DFT results

Crystal, Space group, System, Method, Remark, Result, experimental value
AlNaPo2, "I4/mcm, No. 140", -, vdW-DF-C09, -, V/N 30.6 Å^3/atom, -
MgTa3C, Pm-3m, -, GGA-PBEsol, without LO-TO splitting, highest Γ-point phonon frequency 679 1/cm, -
rock-salt niobium(IV) carbide, "Fm-3m, No. 225", +1% isotropic strain within the (110) plane, GGA-PBEsol, -, density of electronic states g(E) within roughly 0.2 eV on either side of the Fermi level 0.365 states/eV per atom; mean Fermi velocity ⟨vF⟩ 8.043 10⁵ m/s; Drude plasma energy ħω_p averaged over directions 7.467 eV; directionally averaged resistivity–mean free path product 7.210 10⁻¹⁶ Ω m²; strain energy 4.354 meV/atom; average of the two in-plane principal stresses (tension taken as positive) 6.193 GPa, -
Al2SSe2, "Cm, No. 8", -, GGA-PBEsol, without LO-TO splitting, highest Γ-point phonon frequency 424 1/cm, -
Bi3O4Br, P4/mmm, -, DFT-LDA, -, V/N 17.2 Å^3/atom, Bi3O4Br (Pnna): volume 19.23 Å³/atom (diffraction)
La2Rh, "P-3m1, No. 164", -, r²SCAN, -, formation enthalpy -0.58 eV/atom, -
α-potassium hydrogen fluoride, -, -, HSE06+BSE, -, ground-state direct-exciton binding energy 1.999 eV; first bright exciton energy EX 7.734 eV; index of refraction at 589 nm (excitons included) 1.432, "refractive index 1.352 (at 589 nm, middle principal value)"
K3CrMo2O6, C2/m, -, HSE, not the ground state; doubtful: the cell isn't fully relaxed, largest single-site spin moment (m_max) 2.614 Bohr magnetons, -
Pb2O3, P21/c, +2% uniaxial strain along [100], SevenNet-l3i5 (machine-learned potential), -, V/N 16.5 Å^3/atom, unstrained Pb2O3 (P21/c): volume 15.28 Å³/atom (diffraction)
CsLiMnTe2, "I-4m2, No. 119", -, r2SCAN+rVV10, not the ground state, largest single-site spin moment (m_max) 4.539 Bohr magnetons, -
HfIr2Si2, I4/mmm, -, MACE-MPA-0 (machine-learned potential), -, modulus of rigidity (Hill average) 81.97 GPa; aggregate Young's modulus Y (VRH) 221.6 GPa; C11 356.1 GPa; C12 187.0 GPa; C13 183.4 GPa; C33 430.0 GPa, -
B4CCl6O, "R3m, No. 160", under 4.5 GPa, PET-OMat-S+D3(BJ) (machine-learned potential), without LO-TO splitting, highest Γ-point phonon frequency 2165 1/cm, -
InRb2SbTe4, "P2/m, No. 10", -, MGGAC, -, calculated bandgap 0.83 eV, -
GaInO3, "Cmc2_1, No. 36", -1.5% [100] uniaxial strain, MACE-MPA-0+D3(BJ) (machine-learned potential), -, V/N 12.7 Å^3/atom, unstrained GaInO3 (P63/mmc): volume 11.42 Å³/atom (diffraction)
HfPt2S6Se2Zr, "Cm, No. 8", -, rev-vdW-DF2, -, formation enthalpy -1.12 eV/atom, -
AgSn, "P4/nmm, No. 129", -, AM05, -, formation enthalpy 0.01 eV/atom, -
Ca2PdRh, "Fm-3m, No. 225", -, GGA-PBEsol, doubtful: two programs disagree under PBEsol, electron-phonon mass enhancement parameter λ 0.107, -
GeO4Ti, "P2/c, No. 13", -, DD-PBE0, -, calculated bandgap 4.02 eV, -
C2TiZr, "Pmmn, No. 59", -, SG4, -, formation enthalpy -0.84 eV/atom, -
Cu3InS2, "C2/m, No. 12", -, GGA-PBEsol, -, modulus of rigidity (Hill average) 17.06 GPa; aggregate Young's modulus Y (VRH) 46.27 GPa; Poisson's ratio νH in the Hill approximation 0.356; vL (polycrystal) 3.554 km/s; S-wave velocity of the polycrystalline material 1.679 km/s, -
GeSi3, "Fm-3m, No. 225", -, PET-OMat-S (machine-learned potential), -, V/N 15.9 Å^3/atom, -
yttrium orthotantalate (YTaO4), "C2/m, No. 12", -, r²SCAN, -, average distance from the Y site to its 6 nearest neighbors 2.270 Å, -
AlB2P3, P3m1, -, r²SCAN, -, lowest zone-center optical phonon frequency (negative if imaginary) 123.8 1/cm, -
GaInZr4, "C2/m, No. 12", -, PET-OMat-S (machine-learned potential), without LO-TO splitting, highest Γ-point phonon frequency 194 1/cm, -